Computed values

[r2SCAN] orthorhombic MnLa₂O₄ [Fmmm]: net magnetization = 0.67 μB/atom
[MEAM (force field)] FeCo7 [Fm-3m], -1% biaxial strain in the (001) plane: volume per atom = 11.1 Å3/atom
[HSE06] rhombohedral Sc₄HgAs₄Se [R3m]: calculated lowest direct bandgap = 2.240 eV
[r2SCAN] tetragonal RbCl₂ [I4/mmm], -1.5% biaxial strain in the (110) plane: volume per atom = 34.2 Å3/atom
[PET-OMat-S (machine-learned potential)] orthorhombic CSi₅ [C222]: volume per atom = 16.5 Å3/atom
[HSE06+D3] trigonal SnIn₂MgO₆ [P-3m1], on the lattice of MgGa2SnO6: calculated bandgap = 2.35 eV
[PBEsol] MnCoP [P-62m], on the lattice of MnRhP: bulk modulus B = 84 GPa
[GFN1-xTB (tight binding)] monoclinic ZrS₃ [P2₁/m] (remark: doubtful: it relaxed to a cell whose proportions differ from the given one's by over 8%): calculated lowest direct bandgap = 1.175 eV [experimental value: smallest direct gap = 2.57 eV (ZrSe3 type, single crystal, E perpendicular to b, optical absorption)]
[HSE06] cubic InZnY₂ [Fm-3m]: calculated bandgap = 0.00 eV
[r2SCAN] hexagonal Sn₂WSe₆ [P-6m2], on the lattice of WMo2Se6: calculated bandgap = 0.00 eV
[PBEsol] cubic CrCs₂Br₆ [Fm-3m], +1% uniaxial strain along [110]: electronic DOS in a window of about ±0.2 eV centered on the Fermi energy = 1.177 states/eV per atom, degree of spin polarisation around EF = 67.55 %, largest atomic spin magnetic moment = 2.195 Bohr magnetons, strain energy = 0.111 meV per atom, uniaxial stress (tension positive) = 0.111 GPa
[LDA] VMo3S7Se [P3m1]: electronic DOS in a window of about ±0.4 eV centered on the Fermi energy = 0.219 states/eV per atom, degree of spin polarisation around EF = -3.18 %, largest atomic spin magnetic moment = 0.330 Bohr magnetons
[r2SCAN] tetragonal MgBa₂S₂Br₂ [I4/mmm], +2.4% biaxial strain in the (001) plane: volume per atom = 30.3 Å3/atom
[PBEsol] rhombohedral Ga₄Cd₅Au [R-3m]: enthalpy of formation = 0.01 eV/atom
[PBEsol] Pb4Sn3Te7 [R3m], -1.2% biaxial strain in the (0001) plane: strain energy = 1.956 meV per atom, mean in-plane normal stress in the tension-positive convention = -0.806 GPa
[TASK] orthorhombic Lu₂O₃ [Cmcm], -3% biaxial strain in the (010) plane: median optical excitation energy = 11.12 eV
[BLYP] trigonal TiMg₂O₄ [P-3m1], on the lattice of Mg2SiO4 (remark: doubtful): electron effective mass m* = 0.87 m0
[vdW-DF-C09] rhombohedral AlYCO [R-3m], -0.8% uniaxial strain along [11-20]: hole effective mass (harmonic mean over directions) = 0.416 m0
[PET-OMat-S (machine-learned potential)] orthorhombic Fe₅Pt₆Co [Cmmm]: minimum optical phonon frequency ω_min at the Γ point (imaginary modes negative) = 71.23 cm^-1
[LDA] LaPtSbO6 [P-31c] (remark: doubtful: it includes the strain energy of another functional's geometry): energy relative to the ordered P312 structure = -0.162 meV per atom
[r2SCAN] orthorhombic Al₆VTa [Cmmm], +2% biaxial strain in the (010) plane: lattice parameter along the a axis = 5.472 Å, cell parameter along the b axis = 16.00 Å, lattice constant c = 8.548 Å, crystallographic density Dx = 5.243 g/cc, ⟨dNN⟩ = 2.657 Å, d_min(V–first shell) = 2.614 Å
[PBEsol+SOC] TiF3 [Pm-3m]: electronic DOS in a window of about ±0.2 eV centered on the Fermi energy = 0.541 states/eV per atom, largest atomic spin magnetic moment = 0.913 Bohr magnetons, largest absolute orbital contribution to an atom's magnetic moment = 0.026 Bohr magnetons
[r2SCAN+SOC] monoclinic Y₃Li₂SrS₆ [C2/m]: electronic DOS in a window of about ±0.4 eV centered on the Fermi energy = 0.235 states/eV per atom
[vdW-DF2] α-SnSe [Pnma], +3.38% shear strain between [010] and [001]: calculated lowest direct bandgap = 1.114 eV [experimental value: unstrained SnSe (orthorhombic layered Pmcn, Pnma): smallest direct gap = 1.05 eV (300 K, polarised white-light reflection/transmission)]
[MACE-MPA-0 (machine-learned potential)] tetragonal LuLiCl₄ [I4₁/a], +2.4% biaxial strain in the (100) plane, other dimensions held: strain energy = 6.901 meV per atom, mean in-plane normal stress in the tension-positive convention = 1.891 GPa
[sX-LDA] Ga2TeSe [P3m1]: electron effective mass m* = 0.12 m0
[HSE06] orthorhombic Ag₃AsS₄ [Pmn2₁], at 0.5 GPa: calculated lowest direct bandgap = 1.734 eV
[MS2] PbGe3 [P-4m2]: electronic DOS in a window of about ±0.2 eV centered on the Fermi energy = 0.083 states/eV per atom
[PBEsol] tetragonal PdCo₂CrN [P4/mmm], +0.8% uniaxial strain along [001]: volume per atom = 10.7 Å3/atom
[LC-ωPBE] rhombohedral ZnAs₂Te [R3m], +1% biaxial strain in the (0001) plane: calculated lowest direct bandgap = 4.759 eV
[SCAN+rVV10] hexagonal ordered MgW₀.₅Mo₀.₅N₂ [P-6m2]: hole effective mass (harmonic mean over directions) = 0.388 m0
[HSE06] Ca2WSeO8 [P2/c], +2.25% uniaxial strain along [100], other dimensions held: calculated bandgap = 5.81 eV